Simulation summary

We ran PET-MAD-S 1.6 (machine-learned potential) on Na5AuBr2Cl2 [C2/m] and found that its bulk modulus is 23 GPa. When a sheet of CoCl3 [C2/m] (2 layers) is calculated with HLE17, the electron affinity is 7.32 eV. We ran HSE06+D3 on a neutral S vacancy (site 1 of 2) in TiSn4S2Se8 [P3m1] (45-atom cell) and found that its theoretical widest gap near the Fermi level is 0.792 eV and its theoretical gap between filled and empty levels is 0.792 eV. When NiPtAl [Pnma, #62] is calculated with PET-OMat-S (machine-learned potential), the shear modulus (Hill average) is 50.47 GPa, the Young's modulus (Hill average) is 138.7 GPa, the highest zone-centre vibration of the computed cell is 332.2 cm⁻¹, the energy of mixing from Pt2Al and Ni2Al in the Pnma structure is -17.97 meV/atom, the Poisson's ratio (Hill average) is 0.374 and the longitudinal speed of sound in a polycrystal is 4.630 km/s. When a neutral Al-on-Mg antisite (next to 12 Mg) in Mg14CuAl [P-6m2] (48-atom cell, from the pure elements) is calculated with PET-OMAD-S (machine-learned potential), the formation energy is -0.08 eV. When an isolated sheet of ordered PdSe₀.₅S₁.₅ [Pc, #7] (3-layer) is calculated with HISS, the theoretical band gap is 1.60 eV. We ran r2SCAN+rVV10 on the (001) facet of K₂IrBr₆ [C2/m, #12] (film thickness 17.8 Å) and found that its theoretical band gap is 0.00 eV. When a neutral Ga-site vacancy (V_Ga) (4-fold site) in Ba₂Au₄Ga₃Sn [P4̄m2, #115] (supercell size: 30 atoms) is calculated with SOGGA11, the density of states within about 0.4 eV of the Fermi level is 0.483 states/eV per atom. We ran HSE12 on Ti substituting for Hf (Ti_Hf) (14-fold site) in Hf₃P [I4̄, #82] (x_Ti = 4.17%) and found that its density of states within about 0.4 eV of the Fermi level is 0.378 states/eV per atom. We ran DFT (LDA) on a slab model of the (101) surface of Ta₄FeRh (≈8 Å thick, Fe → Co substitution at the outermost Fe sites) and found that its density of states within about 0.2 eV of the Fermi level is 1.141 states/eV per atom. When a neutral O vacancy in BaP2O4H4 [P2/c] (44-atom cell, from the pure elements) is calculated with HSE06+D3(BJ) (remark: doubtful: it includes the strain energy of another functional's geometry), the formation energy is 4.52 eV. When the (010) surface of Sr3Cd2P4 [C2/m] (4.3 Å film) is calculated with DFT-PBEsol, the theoretical smallest direct gap is 0.438 eV. When NaSO₂ [P2/c, #13] is calculated with DFT-PBEsol, the shortest distance between two atoms is 1.518 Å. We ran MACE-MPA-0+D3(BJ) (machine-learned potential) on HgS [Cm, #8] and found that its volume is 26.1 Å³/atom. Measurements on HgS (F-43m) find a volume of 25.05 Å³/atom (diffraction). We ran DFT-HSE06 on the (101̄0) facet of NaTl₂CrCl₆ [P3̄m1, #164] (film thickness 11.9 Å) and found that its electron affinity is 3.50 eV. When a neutral Cl-site vacancy (V_Cl) in CsCdTlCl₆ [P312, #149] (27 atoms per supercell, pure elements as reference) is calculated with AM05 (remark: doubtful: it includes the strain energy of another functional's geometry), the formation energy is 1.34 eV. When a neutral Ge-site vacancy (V_Ge) in ordered Ge₀.₅SiSn₀.₅C [P6₃mc, #186] (supercell size: 36 atoms) is calculated with DFT-r2SCAN, the mean outward shift of the defect site's first shell of neighbours is -0.381 Å and the largest shift of a host atom is 0.461 Å. We ran DFT-HSE06 on the (001) facet of LuBiO₄ [P2/c, #13] (film thickness 5.4 Å) and found that its electron affinity is 5.61 eV. We ran DFT-r2SCAN on CuMn₂Se₄ [I4₁/amd, #141] and found that its density of states within about 0.4 eV of the Fermi level is 0.382 states/eV per atom, its spin polarisation near the Fermi level is 88.31 % and its largest spin moment on one atom is 3.848 μB. We ran LMBJ on H₆NC₂OCl [P2₁/m, #11] and found that its theoretical widest gap near the Fermi level is 5.854 eV and its theoretical gap between filled and empty levels is 5.854 eV. We ran DFT-PBEsol on V4CoRu3 [Im-3m] and found that its volume is 12.8 Å³/atom. When Hf₂Ti₃Ge₄ [P2₁/c, #14] is calculated with DFT-PBEsol, the volume is 16.4 Å³/atom. We ran DFT-PBEsol on GaBAl₃N₅ [Cm, #8] and found that its volume is 9.7 Å³/atom. When BaSr2Te2S [C2/c] is calculated with DFT-r2SCAN, the transverse speed of sound in a polycrystal is 2.245 km/s and the elastic Debye temperature is 223.7 K. When Cd substituting for In (Cd_In) in Ca₂PdIn [P4/mmm, #123] (1-in-8 replacement) is calculated with DFT-r2SCAN, the density of states within about 0.4 eV of the Fermi level is 0.483 states/eV per atom. When a slab model of the (0001) surface of Sc₄Pd₂Ag (ca. 15 Å thick, in the ordered crystal's own setting, outermost Sc sites occupied by Zr) is calculated with DFT-r2SCAN, the work function is 2.72 eV. We ran MACE-MPA-0 (machine-learned potential) on MgHfCuZn [F4̄3m, #216] and found that its lowest optical phonon at the zone centre (negative if imaginary) is 107.9 cm⁻¹. We ran DFT-PBEsol on BaRhPdBi2 [P21/m] and found that its bulk modulus is 80 GPa. We ran DFT-r2SCAN on neutral interstitial N (Nᵢ) in Sc₄Rh₃Cu [P4/mmm, #123] (supercell size: 32 atoms) and found that its largest shift of a host atom is 0.349 Å. We ran r2SCAN+D4 on As substituting for Se in Cs2CaSe2 [C2/c] (1 in 12) and found that its net spin moment of the cell is 1 μB and its largest spin moment on one atom is 0.562 μB. We ran DFT-HSE06 on a neutral In interstitial in In5Ga3As8 [Pm] (32-atom cell, from the pure elements) (remark: doubtful: it includes the strain energy of another functional's geometry) and found that its formation energy is 3.65 eV. We ran AM05 on ZrFeH [Pmma, #51] and found that its density of states within about 0.4 eV of the Fermi level is 0.619 states/eV per atom, its spin polarisation near the Fermi level is 9.57 % and its largest spin moment on one atom is 1.247 μB.